According to DFT-PBE, rock-salt AlAs (space group Fm-3m) has a volume per atom of 19 Å^3/atom. In the lab, AlAs (F-43m) shows a volume of 22.67 Å³/atom (diffraction).

According to DFT-PBE, ordered W₀.₇₅Mo₀.₂₅O₃ (space group R-3) has a volume per atom of 14 Å^3/atom.

According to DFT-PBEsol, TiB2 (space group P6/mmm) (at 16 GPa) has a volume per atom of 8 Å^3/atom. Measurements on TiB2 (P6/mmm) at ambient pressure find a volume of 8.59 Å³/atom (diffraction).

At the MACE-MPA-0 (machine-learned potential) level, Cd₆S₅Te (space group P3m1) shows a volume per atom of 28 Å^3/atom.